Calculated properties

[GW (G₀W₀@r²SCAN)] Li2SrI4 (lithium strontium iodide) in C2/m: computed band gap = 6.33 eV
[r²SCAN+D3(BJ)] Hf3 S3 Se2 Te1 in P3m1, +2.25% biaxial strain in the (0001) plane, other dimensions held (remark: doubtful: the gap is so narrow that the bands may be crossed or inverted): computed band gap = 0.08 eV
[GW (G₀W₀@PBEsol)] Cl6 Ge1 K2 in I4/m, +4.5% shear strain between [100] and [001]: computed band gap = 4.61 eV
[SCAN] Cs2NaTaTe4 in I-42m: computed band gap = 1.63 eV
[DFT-PBEsol] In1 Si1 in Cm, on the lattice of SiSn: computed band gap = 0.00 eV
[GW (G₀W₀@HSE06)] Bi1 Cs2 F5 O1 in I4mm, on the lattice of Cs2SbOF5: computed band gap = 5.68 eV
[DFT-PBEsol] ordered Sn0.25Si0.75 in P-4m2 (remark: doubtful: the gap is so narrow that the bands may be crossed or inverted): computed band gap = 0.09 eV
[DFT-r2SCAN] ordered In0.4Ga0.2Al0.4Sb in Imm2: computed band gap = 0.74 eV
[DFT-HSE06] stannite copper cadmium germanium selenide in I-42m, -1.2% biaxial strain in the (001) plane: computed band gap = 0.98 eV [observed: unstrained Cu2CdGeSe4 (I-42m): band gap 1.29 eV (300 K)]
[vdW-DF2] Ga5AlP2Sb4 in P3m1: computed band gap = 0.00 eV
[optPBE-vdW] Zr3SnO8 (zirconium tin oxide) in Cm: computed band gap = 3.46 eV
[DFT-HSE06] Mg2CdO3 (magnesium cadmium oxide) in P4/nmm: computed band gap = 2.25 eV
[evGW0@r²SCAN] Rb2TlI3 (rubidium thallium iodide) in Immm, +1.5% biaxial strain in the (001) plane: computed band gap = 5.70 eV
[CAM-B3LYP] zircon scandium vanadate: computed band gap = 7.21 eV [observed: optical gap 3.49 eV (77 K, lowest band of the luminescence excitation spectrum)]
[DFT-HSE06] ordered Sn0.25Ge0.75Se0.5Te0.5 in Cm: computed band gap = 0.60 eV
[AM05] B2 Ba1 Hf1 O6 in R-3c: computed band gap = 4.70 eV
[DFT-PBEsol] Mo2NbSi2 in P4/mbm: computed band gap = 0.00 eV
[DD-RSH-CAM] Al2 In1 N6 Sc2 Y1 in Cm, +1.5% shear strain between [001] and [010]: computed band gap = 2.48 eV
[DFT-HSE06] intermetallic Y2NiCu in Amm2, on the lattice of La2NiCu: computed band gap = 0.00 eV
[DFT-HSE06] intermetallic CaAu2GaAl in I-4m2, on the lattice of CaZn2GaAl: computed band gap = 0.00 eV
[DFT-PBEsol] intermetallic Mg5PdAl in P4/mmm, on the lattice of Mg5PdIn: computed band gap = 0.00 eV
[HISS] Pb3SnSe4 in P4/mmm: computed band gap = 0.31 eV
[TASK] Pd1 S3 Si1 in C2/m, -2.25% uniaxial strain along [010], other dimensions held: computed band gap = 1.55 eV
[DD-r²SCANH+SOC] ordered Cd0.8Hg0.2S0.8Te0.2 in Imm2, -1% biaxial strain in the (001) plane: computed band gap = 1.15 eV
[DFT-HSE06] intermetallic RuRh2Zn in I-4m2: computed band gap = 0.00 eV
[PBEsol+DMFT] Ti2Te (titanium telluride) in I4/mmm: computed band gap = 0.00 eV
[DFT-PBEsol] Ag1 B1 S2 in I-42d: computed band gap = 1.80 eV
[DFT-HSE06] Ag3GeS4 in I-42m: computed band gap = 0.00 eV
[r²SCAN-L] intermetallic RuPdNi2 in P4/mmm: computed band gap = 0.00 eV
[DFT-r2SCAN] CsAcSSe in R3m: computed band gap = 3.08 eV
[DFT-PBEsol] Ir2 Rh1 S6 Te3 in C2/m: computed band gap = 0.00 eV
[DFT-HSE06] TiAu4 in I4/m, +1.5% uniaxial strain along [100]: computed band gap = 0.00 eV